1. Nb10CoIr (C2/m): LDA (VWN) calculated E_gap 0.0 eV
2. B20 CoSi: HSE06 calculated E_gap 0.0 eV
3. Mg₂NaAlTe₄ (No. 121), cell parameters taken from Mg₂AgAlTe₄: DD-PBE0 calculated E_gap 3.7 eV
4. TaNbMoMn (No. 44): PBEsol+DMFT calculated E_gap 0.0 eV
5. LaNiO3 (R-3c): HISS calculated E_gap 0.0 eV; vs expt.: band gap 0 eV (a metal, no gap)
6. β-Sn, +0.5% [100] uniaxial strain: optB88-vdW calculated E_gap 0.0 eV; vs expt.: unstrained Sn (I41/amd): band gap 0 eV (a metal, no gap)
7. V2Ta (P-3m1): TM calculated E_gap 0.0 eV; vs expt.: V2Ta (C-15, Fd-3m): band gap 0 eV (a metal, no gap)
8. Zr₂GeTiO₈ (No. 82): r2SCAN calculated E_gap 3.7 eV